DFT results

diamond cubic silicon (111), hydrogen-terminated film, 15.7 Å thick | DFT (PBEsol) | electron affinity 3.9 eV
PdSn4 [Ccce] | DFT (PBEsol) (remark: doubtful: it includes the strain energy of another functional's geometry) | energy of formation -0.3 eV per atom [lab value: formation enthalpy -135 kJ/mol]
Pt1 Ti1, film, in (100) orientation,, thickness ~9 Å, Au replacing the outermost Pt atoms | DFT (PBE) | work function 4.6 eV
tetragonal tungsten trioxide [P4/nmm, No. 129] | BLYP | calculated widest gap near the Fermi level 0.573 eV | calculated gap between filled and empty levels 0.573 eV [lab value: WO3 (P21/c): band gap 2.7 eV]
C1 N2 Nb2 Ta1 (010) [Immm, No. 71], thickness t = 4.4 Å | DFT-LDA | mean distance to the nearest neighbour 2.141 Å | distance between the film's outermost nuclei 2.526 Å | shortest distance between two atoms 2.065 Å
TaNbP2 [Imm2], neutral P vacancy (next to 4 Nb and 2 Ta), 36-atom cell | DFT (PBE) (remark: doubtful) | net spin moment of the cell 0.254 μB | largest spin moment on one atom 0.018 μB
face-centered cubic rhodium | DFT (PBEsol) | density of states within about 0.2 eV of the Fermi level 1.356 states/eV per atom | mean Fermi velocity 5.890 10⁵ m/s
Hf1 Mo1 S4 [Pm, No. 6], two-dimensional (2D) nanosheet, 1 layer thick | DFT-LDA | density of states within about 0.2 eV of the Fermi level 0.519 states/eV per atom
cobalt monoboride (CoB) [Pnma, No. 62], (010) surface, thickness t = 9.1 Å | PW91 | calculated band gap 0.0 eV [lab value: bulk CoB (Pnma): band gap 0 eV (a metal, no gap)]
hexagonal cadmium telluride | SevenNet-0 (machine-learned potential) | volume 36 Å³ per atom [lab value: CdTe (F-43m): volume 34.01 Å³/atom (diffraction)]
NaCl-type indium monotelluride | DFT (PBEsol) | density of states within about 0.4 eV of the Fermi level 0.425 states/eV per atom
sodium hydrosulfide (NaHS) [P21/m, No. 11], (010) surface, thickness t = 9.0 Å | r2SCAN meta-GGA | electron affinity 1.8 eV
K6 S4 Zn1 [P63mc, No. 186], As(S) (7-fold site), dopant: As, 6.25% | DFT (PBEsol) | calculated widest gap near the Fermi level 1.327 eV | calculated gap between filled and empty levels 0.000 eV
Br6 Cd2 Cs1 Rb1 [Fm-3m, No. 225] | DFT (PBEsol) | birefringence (extraordinary less ordinary index) 0.000
Ge2 Si2 Ti1 W1 [C2, No. 5] | r2SCAN meta-GGA | density of states within about 0.2 eV of the Fermi level 0.366 states/eV per atom
titanium (Ti) [Fm-3m, No. 225], (111) surface, thickness t = 4.7 Å | DFT-LDA | density of states within about 0.2 eV of the Fermi level 2.138 states/eV per atom
In1 Sr3 [Fm-3m, No. 225] | RPBE | density of states within about 0.4 eV of the Fermi level 0.703 states/eV per atom | shear modulus (Hill average) 7.56 GPa | Young's modulus (Hill average) 19.89 GPa | elastic constant C11 22.38 GPa | elastic constant C12 15.71 GPa | elastic constant C44 12.95 GPa
1T-hafnium diselenide [P-3m1, No. 164], two-dimensional (2D) nanosheet, 1 layer thick | DFT-LDA | electron affinity 5.2 eV
tetragonal zirconia (100), thickness t = 7.2 Å | HSEsol | ionization potential 7.0 eV
As3 Rb1 Zn4 [P4/mmm, No. 123], neutral Vac(Zn), simulation box of 32 atoms | r2SCAN meta-GGA | mean outward shift of the defect site's first shell of neighbours -0.091 Å | largest shift of a host atom 0.178 Å
rock salt scandium nitride (001), thickness t = 17.9 Å | DFT (PBEsol) | work function 3.6 eV
ZrPtS2Se2 [Pm] | MACE-MPA-0+D3(BJ) (machine-learned potential) (remark: without LO-TO splitting) | top optical phonon 348 cm⁻¹
Pd2In3 [P-3m1], (0001) surface, 11.3 Å film | DFT (PBE) | density of states within about 0.2 eV of the Fermi level 0.527 states/eV per atom
Al2 In1 Sb3 (11-20) [P3m1, No. 156], thickness t = 8.9 Å | HSE06@PBE | ionization potential 5.1 eV